crystal  symmetry  case  method  remark  result  experiment
trigonal LiLaS2  P-3m1  -  DFT (PBEsol)  -  cell volume per atom 23.0 Å³ per atom  -
orthorhombic lanthanum indium oxide  Imma  -  HSE06 hybrid DFT  -  cell volume per atom 14.1 Å³ per atom  LaInO3 (Pnma): volume 13.97 Å³/atom (295 K, diffraction)
tetragonal MgZnGe2As4  I-4  -  r2SCAN meta-GGA  -  effective mass of electrons 0.07 m_0  -
tetragonal Pd3CuZn2  P4/mmm  -  r2SCAN meta-GGA  -  mass density 10.42 g/cm³; average nearest-neighbour interatomic distance 2.598 Å; lattice constant a 3.039 Å; length of lattice vector c 8.863 Å; ⟨dNN⟩ (Zn site, 9-fold coordination) 2.644 Å  -
triclinic Si3CO8  P1  -  r2SCAN meta-GGA  -  transverse elastic wave velocity in the polycrystal 3.477 km/s; θD^el 480.9 K  -
hexagonal HfWN2  P-6m2  -  vdW-DF3-opt1  doubtful: it includes the strain energy of another functional's geometry  E_f -1.00 eV/atom  -
YScPt4Al2  P-6m2  -  SCAN  doubtful: it includes the strain energy of another functional's geometry  E_f -1.43 eV/atom  -
monoclinic LaHS2  P21/m  uniaxial strain ∥ [100]: -3%  PBEsol+D3  -  cell volume per atom 20.9 Å³ per atom  -
NiAgAl  Cmcm  -  r2SCAN meta-GGA  doubtful: it relaxed to a cell whose proportions differ from the given one's by over 8%  cell volume per atom 14.4 Å³ per atom  -
HfZrSnSe6  P312  -  HSE06+D3(BJ)  -  cell volume per atom 24.3 Å³ per atom  -
monoclinic Ge2N2O  Cc  -  DFT (PBEsol)  doubtful: two programs disagree under PBEsol  E_f -0.59 eV/atom  -
monoclinic Al4GaNPAs3  Cm  -  PET-OMat-S (machine-learned potential)  -  polycrystalline P-wave velocity 6.092 km/s; transverse elastic wave velocity in the polycrystal 3.497 km/s; θD^el 426.0 K  -